Computed values

Ni2Si [Pnma] by r2SCAN => cell parameter a 4.9316 angstrom, cell length b 3.6976 angstrom, lattice parameter c 7.0088 angstrom; vs experiment: a = 4.99, b = 3.72, c = 7.03 Å (diffraction, on the paper's own axes)
BaSnO3 perovskite, stress-free, space group I4/mcm, pseudocubic axes a ≤ b ≤ c by LDA (remark: this method missed its lab check; its symmetry isn't settled) => a-axis lattice constant 4.083 angstrom, b-axis length 4.083 angstrom, lattice parameter c 4.089 angstrom, cell volume divided by the number of formula units 68.18 Å3
B1-phase Al0.75Sc0.25N with Ca occupying 4.17% and Zr occupying 4.17% of cation sites, stress-free, one quasi-random Al32Sc12Zr2Ca2N48 cell by r2SCAN+rVV10 (remark: not checked against measurements) => a-axis lattice constant 4.236 angstrom
TiO2:La (rutile, 2 La_Ti + 1 V_O in 8 f.u.), lowest arrangement found, (001) film at +2% biaxial strain, space group P1, the ideal rutile cell's axes a ≤ b by LDA (remark: not checked against measurements; the rutile cell is partly reconstructed) => a-axis lattice constant 5.074 angstrom, b-axis length 5.143 angstrom, lattice parameter c 2.995 angstrom, cell volume divided by the number of formula units 38.03 Å3, max(abs(α − 90°), abs(β − 90°), abs(γ − 90°)) 12.3 deg
Mg/Si co-doped zinc-blende AlN (8.33% Mg and 8.33% Si, as fractions of cation sites), stress-free, one quasi-random Al40Mg4Si4N48 cell by PBEsol (remark: not checked against measurements) => a-axis lattice constant 4.383 angstrom
wurtzite AlN with hafnium substituted on 6.25% of cation sites and a compensating cation-vacancy concentration of 2.08% of cation sites, (0001) film at -3% biaxial strain, one quasi-random Al44Hf3N48 cell by PBEsol (remark: not checked against measurements) => a-axis lattice constant 3.053 angstrom, lattice constant c 5.102 angstrom
a (110) superlattice of rock-salt MgO and BeO, 4 and 2 cation planes in turn, stress-free, space group P21, pseudocubic axes a ≤ b by r2SCAN+rVV10 (remark: not checked against measurements) => a-axis lattice constant 3.907 angstrom, b-axis length 4.257 angstrom, lattice parameter c 4.317 angstrom, cell volume divided by the number of formula units 17.92 Å3, max(abs(α − 90°), abs(β − 90°), abs(γ − 90°)) 3.3 deg
Y3Ru [Pnma], axes c < a < b by r2SCAN => cell parameter a 7.310 angstrom, cell length b 9.220 angstrom, lattice parameter c 6.378 angstrom; vs experiment: a = 7.325, b = 9.256, c = 6.337 Å (single crystal, single-crystal X-ray diffraction, on the paper's own axes)
wurtzite-type Al0.75Sc0.25N with yttrium substituted on 8.33% of the cation sites, (0001) film at -2% biaxial strain, one quasi-random Al32Sc12Y4N48 cell by LDA (remark: not checked against measurements) => a-axis lattice constant 3.200 angstrom, lattice constant c 5.084 angstrom
Heusler InCu2Sc [Fm-3m, #225] by RPBE => cell parameter a 6.501 angstrom; vs experiment: a = 6.362 Å (diffraction)
polar orthorhombic (Pca21) Hf0.5Zr0.5O2 with Y on 3.12% of the cation sites, Ga on 3.12% of the cation sites and compensating vacancies on 1.56% of the O sites, stress-free, one quasi-random Hf15Zr15YGaO63 cell by r2SCAN (remark: not checked against measurements) => a-axis lattice constant 5.262 angstrom, b-axis lattice constant 5.057 angstrom, lattice constant c 5.090 angstrom
anatase (TiO2)_8 containing 1 substitutional Hf at Ti positions, (101) film at -2% biaxial strain, space group Cm, the ideal anatase cell's axes by PBEsol (remark: not checked against measurements) => a-axis lattice constant 3.837 angstrom, b-axis length 3.719 angstrom, lattice parameter c 9.634 angstrom, cell volume divided by the number of formula units 34.34 Å3, max(abs(α − 90°), abs(β − 90°), abs(γ − 90°)) 2.5 deg
Hf0.5Zr0.5O2 (polar orthorhombic, No. 29) doped with La on 6.25% of cation sites and F on 3.12% of anion sites, stress-free, one quasi-random Hf15Zr15La2O62F2 cell by r2SCAN (remark: not checked against measurements) => a-axis lattice constant 5.308 angstrom, b-axis lattice constant 5.094 angstrom, lattice constant c 5.126 angstrom
MgO in the rock-salt structure, (111) film at -2% biaxial strain, space group R-3m, pseudocubic axes a ≤ b ≤ c by r2SCAN+rVV10 (remark: not checked against measurements) => a-axis lattice constant 4.141 angstrom, b-axis length 4.141 angstrom, lattice parameter c 4.141 angstrom, cell volume divided by the number of formula units 17.74 Å3, max(abs(α − 90°), abs(β − 90°), abs(γ − 90°)) 1.0 deg
SrTiO3 perovskite, (110) film at -3% biaxial strain, space group Imm2, pseudocubic axes a ≤ b by r2SCAN+rVV10 (remark: not checked against measurements) => a-axis lattice constant 3.880 angstrom, b-axis length 3.880 angstrom, lattice parameter c 3.780 angstrom, cell volume divided by the number of formula units 56.84 Å3, average inter-octahedral bond angle at the shared anions 168.8 deg, max(abs(α − 90°), abs(β − 90°), abs(γ − 90°)) 2.9 deg
polar orthorhombic (Pca21) ZrO2 with Sc on 6.25% of the cation sites and F on 3.12% of the anion sites, stress-free, one quasi-random Zr30Sc2O62F2 cell by r2SCAN (remark: not checked against measurements) => a-axis lattice constant 5.282 angstrom, b-axis lattice constant 5.069 angstrom, lattice constant c 5.101 angstrom
polar orthorhombic (Pca21) ZrO2 with Ga on 3.12% of the cation sites, Sc on 3.12% of the cation sites and compensating vacancies on 1.56% of the O sites, stress-free, one quasi-random Zr30GaScO63 cell by r2SCAN+rVV10 (remark: not checked against measurements) => a-axis lattice constant 5.257 angstrom, b-axis lattice constant 5.055 angstrom, lattice constant c 5.084 angstrom
polar orthorhombic (Pca21) HfO2 with La on 12.5% of the cation sites and W on 6.25% of the cation sites, stress-free, one quasi-random Hf26La4W2O64 cell by r2SCAN (remark: not checked against measurements) => a-axis lattice constant 5.348 angstrom, b-axis lattice constant 5.115 angstrom, lattice constant c 5.139 angstrom
wurtzite-type AlN with scandium substituted on 25% of the cation sites, (0001) film at +3% biaxial strain, one quasi-random Al36Sc12N48 cell by r2SCAN+rVV10 (remark: not checked against measurements) => a-axis lattice constant 3.317 angstrom, lattice constant c 4.822 angstrom
wurtzite-structure GaN containing 4.17 at.% magnesium and 4.17 at.% germanium relative to total cations, stress-free, one quasi-random Ga44Mg2Ge2N48 cell by LDA (remark: not checked against measurements) => a-axis lattice constant 3.157 angstrom, lattice constant c 5.144 angstrom
ScGe2 (scandium digermanide) [Cmcm, #63], axes c < a < b by r2SCAN => cell parameter a 3.866 angstrom, cell length b 15.066 angstrom, lattice parameter c 3.787 angstrom
GaN with 50% cation-site Lu doping in the layered-hexagonal (h-BN-type) phase, layers held planar, stress-free, one quasi-random Ga24Lu24N48 cell by r2SCAN (remark: not checked against measurements) => a-axis lattice constant 3.618 angstrom, lattice constant c 4.717 angstrom
GaN (wurtzite), (0001) film at 0% biaxial strain by r2SCAN (remark: not checked against measurements) => a-axis lattice constant 3.184 angstrom, lattice constant c 5.185 angstrom
Y-doped zinc-blende GaN (25% of cations replaced), stress-free, one quasi-random Ga36Y12N48 cell by LDA (remark: not checked against measurements) => a-axis lattice constant 4.634 angstrom
Gd-substituted polar orthorhombic HfO2 with Gd on 6.25% of cation sites and 1.56% of the O sites vacant to compensate it, (001) film at +1% biaxial strain, one quasi-random Hf30Gd2O63 cell by LDA (remark: not checked against measurements) => a-axis lattice constant 5.251 angstrom, b-axis lattice constant 5.046 angstrom, lattice constant c 4.996 angstrom
Ca/Ti co-doped zinc-blende AlN (12.5% Ca and 12.5% Ti, as fractions of cation sites), stress-free, one quasi-random Al36Ca6Ti6N48 cell by r2SCAN+rVV10 (remark: not checked against measurements) => a-axis lattice constant 4.497 angstrom
wurtzite-structure GaN containing 12.5 at.% beryllium and 12.5 at.% tin relative to total cations, stress-free, one quasi-random Ga36Be6Sn6N48 cell by LDA (remark: not checked against measurements) => a-axis lattice constant 3.153 angstrom, lattice constant c 5.125 angstrom
Ba (barium metal) [Fm-3m, #225] by PBEsol (remark: the lattice has imaginary phonons at 295 K in one or more functionals) => cell parameter a 6.161 angstrom
rutile TiO2 with 1 La_Ti and 1 Li_i per 8-f.u. cell, lowest arrangement found, stress-free, space group P1, the ideal rutile cell's axes a ≤ b by LDA (remark: not checked against measurements; the rutile cell is partly reconstructed) => a-axis lattice constant 4.849 angstrom, b-axis length 4.940 angstrom, lattice parameter c 2.988 angstrom, cell volume divided by the number of formula units 35.38 Å3, max(abs(α − 90°), abs(β − 90°), abs(γ − 90°)) 8.6 deg
(010)-oriented 180° domain boundary in polar orthorhombic Hf0.917Y0.042Nb0.042O2, space group Pca2_1, with the tetragonal pattern kept and the polar layers in register, one random arrangement of 216 sites by r2SCAN+rVV10 => lattice parameter a of a single domain 5.238 angstrom, lattice constant b (of a single domain) 5.028 Å, monodomain lattice parameter c 5.052 angstrom
Al0.75Sc0.25N with 12.5% cation-site Gd doping in the layered-hexagonal (h-BN-type) phase, layers held planar, stress-free, one quasi-random Al30Sc12Gd6N48 cell by LDA (remark: not checked against measurements) => a-axis lattice constant 3.468 angstrom, lattice constant c 4.344 angstrom
wurtzite Al0.75Sc0.25N with hafnium substituted on 6.25% of cation sites and a compensating cation-vacancy concentration of 2.08% of cation sites, stress-free, one quasi-random Al32Sc12Hf3N48 cell by r2SCAN+rVV10 (remark: not checked against measurements) => a-axis lattice constant 3.274 angstrom, lattice constant c 4.925 angstrom